DFT results

Formula, Space group, System, Theory, Calculated VBM–CBM gap [eV], experimental value
NiAs-type NiTe, #194, "(11-20) face, slab thickness = 4.0 Å", DFT (r2SCAN), 0.00, -
TiSiCSn, #156, -, revPBE, 0.00, -
BaSrHf₂O₆, #121, -, HSE06@PBE, 5.63, -
Li₂Mg₄CoAu, #166, "(11-20) face, slab thickness = 11.3 Å", DFT-PBEsol, 0.00, -
ordered GaP₀.₅Sb₀.₅, #31, "(110) face, slab thickness = 10.7 Å", HSE03, 1.35, -
MgSn₂GeO₄, #6, "free-standing 2D crystal, 2-layer-thick film", PBEsol0, 2.90, -
SnGeSc₂Te₅, #8, -, hybrid DFT (HSE06), 1.02, -
GaAlO₃, #161, "(11-20) face, slab thickness = 9.9 Å", HSE06@PBE, 3.79, "GaAlO3 (alloy, R-3c): band gap = 6.45 eV (film, XPS energy-loss onset)"
ZrGeSi, #22, -, AM05, 0.00, -
rutile-type SiO₂, -, "(100) face, slab thickness = 12.6 Å", DFT-PBEsol, 4.63, "bulk SiO2 (P42/mnm): optical gap = 8.75 eV (single crystal, 290 K, optical absorption threshold)"
CuPt-ordered In2PAs, R3m, "(11-20) surface, 4.2 Å film", DFT (r2SCAN), 1.98, -
ZrCuSiP, #129, "(100) face, slab thickness = 5.3 Å", DFT (r2SCAN), 0.00, -
ScBN₂, #31, -, DFT-PBE, 0.80, -
1T-SnSe₂, #164, "free-standing 2D crystal, 2-layer-thick film", r2SCAN+rVV10, 0.99, "bulk SnSe2 (1T layered hexagonal (trigonal), P-3m1): band gap = 1.0 eV (optical absorption)"
Y₃ScGaInN₆, #8, -, DFT-PBE, 1.10, -
ZrMoWN₃, #36, -, DFT (LDA), 0.00, -